formula; symmetry; case; functional; remark; result; observed
WRuIr2; Amm2; -; PET-OMat-S (machine-learned potential); -; formation energy -0.34 eV/atom; -
Li2H4O2BrI; Pmm2; uniaxial [001] strain of +1%, laterally clamped; DFT (LDA); -; theoretical minimum direct energy gap 3.823 eV; -
Ga3BP4; P-4m2; +2.25% biaxial strain in (001), no Poisson relaxation; DFT-HSE06; -; softest optical mode frequency at q = 0 (negative if unstable) 97.06 1/cm; -
NiSn; P6_3/mmc; at the lattice parameters of IrSn; optB88-vdW; doubtful; average vF 5.141 10⁵ m/s; -
ordered Mg0.2Cd0.8Se; R3m; -1.2% biaxial strain parallel to (0001); PET-OMAD-S (machine-learned potential); without LO-TO splitting; highest Γ-point phonon frequency 296 1/cm; -
SrPbHf2S5O; Imm2; -; DFT-r2SCAN; doubtful; "average electronic part of the relative permittivity 7.807; direction-averaged n(0) 2.794"; -
ordered GeS0.2Se0.2Te0.6; Cm; +2% biaxial strain parallel to (001); DFT (LDA); -; "strain-induced change in total energy 4.548 meV per atom; ⟨σ∥⟩ (tension positive) 1.487 GPa"; -
ordered Cd0.2Hg0.4Zn0.4S; I-4m2; at the lattice parameters of CdHg2Zn2Se5; DFT-HSE06; -; "average nearest-neighbor distance ⟨dNN⟩ 2.572 angstrom; avg. NN distance at the S site (4 neighbors) 2.591 angstrom"; -
SbPO4; Cmcm; -; B1WC; -; theoretical Eg 4.97 eV; -
wurtzite BeTe; P63mc; +2.4% biaxial strain in the (0001) plane; DFT-HSE06; -; theoretical Eg 2.92 eV; unstrained BeTe (F-43m): band gap 2.8 eV
Cu2YGaSe4; I-42m; -; DFT-HSE06; -; average volume per atom 24.4 Å³/atom; -
Rb2LiBi; Cmcm; -; r²SCAN+SOC; -; theoretical Eg 0.45 eV; -
TiTaCu; P4/nmm; -; DFT-r2SCAN; -; "D(E) averaged from about 0.2 eV below to about 0.2 eV above EF 0.910 states/eV per atom; isotropically averaged Drude plasma energy 5.219 eV; intraband plasma frequency ωp (E ∥ ab) 5.934 eV; intraband plasma frequency ωp (E ∥ c) 3.359 eV; directionally averaged resistivity–mean free path product 7.939 10⁻¹⁶ Ω m²; basal-plane ρλ 6.132 10⁻¹⁶ Ω m²"; -
Ti3C2Ge MAX phase; -; -; DFT-r2SCAN; -; D(E) averaged from about 0.4 eV below to about 0.4 eV above EF 0.310 states/eV per atom; -
GeSbSe3; R-3; -; BEEF-vdW; -; average volume per atom 30.3 Å³/atom; -
ordered AlP0.5As0.5; P-4m2; at 4 GPa; HSE12s; -; theoretical Eg 1.80 eV; -
NbRhGe; F-43m; +0.5% uniaxial strain along [110]; DFT-r2SCAN; -; average volume per atom 17.5 Å³/atom; -
LiAgGa2S4; I-4; -; DFT-r2SCAN; -; "length of lattice vector a 5.671 angstrom; c 10.33 angstrom; density ρ 3.823 g/cm3; average nearest-neighbor distance ⟨dNN⟩ 2.336 angstrom"; -
L12 Ni3Al; -; -; r²SCAN+rVV10; -; "D(E) averaged from about 0.2 eV below to about 0.2 eV above EF 0.582 states/eV per atom; average vF 3.103 10⁵ m/s; spin polarisation in the vicinity of the Fermi level -63.77 %; maximum site-projected spin moment 0.327 Bohr magnetons"; ordered moment 0.075 μB (cubic Cu3Au type (L1_2), for Ni, magnetisation)
SnZrSi2O7; C2; on the lattice of SnZrGe2O7; DFT-HSE06; -; theoretical Eg 4.23 eV; -
ordered In0.5Al0.5P0.5Sb0.5; Pmm2; at the lattice parameters of InGaPSb; evGW@r²SCAN; -; theoretical minimum direct energy gap 1.093 eV; -
Ti4AuIn3; P4/mmm; at the lattice parameters of Zr4AuIn3; vdW-DF2; -; D(E) averaged from about 0.2 eV below to about 0.2 eV above EF 1.291 states/eV per atom; -
MoPt; Pmma; +2.4% shear strain between [010] and [001]; DFT-PBEsol; -; "D(E) averaged from about 0.2 eV below to about 0.2 eV above EF 0.734 states/eV per atom; average vF 3.726 10⁵ m/s; strain-induced change in total energy 3.785 meV per atom; shear stress 3.372 GPa"; -
BaSn2; Fd-3m; -; DFT-r2SCAN; doubtful; D(E) averaged from about 0.2 eV below to about 0.2 eV above EF 0.582 states/eV per atom; -
HfZrTiN3; P6_3mc; -; PET-OMat-S (machine-learned potential); -; average volume per atom 11.2 Å³/atom; -
LaPdNiZn; R3m; -; SevenNet-l3i5 (machine-learned potential); -; formation energy -0.58 eV/atom; -
VTaRh6; P4/mmm; -; PBEsol+SOC; -; D(E) averaged from about 0.2 eV below to about 0.2 eV above EF 0.536 states/eV per atom; -
NaPCO; R-3; -; HLE17; doubtful; effective mass of electrons 2.08 m_0; -
Al2GaB6; R-3m; -; WC; doubtful: it includes the strain energy of another functional's geometry; excess enthalpy over a mechanical mixture of P6/mmm AlB2 and P6/mmm GaB2 13.05 meV per atom; -
RaAuSeF; P4/nmm; -; DFT-PBEsol; -; average volume per atom 22.5 Å³/atom; -
YScSn; P4/nmm; -; MACE-MPA-0 (machine-learned potential); -; formation energy -0.65 eV/atom; -
AgAlGeSe4; I-4; -; WC; -; direction-averaged hole mass mh (harmonic mean) 0.283 m_0; -